Q: What does r2SCAN meta-GGA give for Ga$_{4}$SnSe$_{7}$ (space group Pc) (-0.5% uniaxial strain along [001])?
A: The cell parameter a is 7.647 Å, the length of lattice vector b is 6.752 Å, the c-axis length is 13.08 Å, the mass per unit volume is 4.867 g/cm³, the average nearest-neighbor distance ⟨d$_{NN}$⟩ is 2.428 Å and the shortest center-to-vertex distance in the Sn coordination polyhedron is 2.775 Å.
When Ga4SnSe7 (Pc) is measured, a = 7.577, b = 6.666, c = 13.023 Å (293 K, X-ray diffraction, on the paper's own axes). When unstrained Ga4SnSe7 (monoclinic, Pc) is measured, the density is 5.009 g/cm³ (single crystal, X-ray density).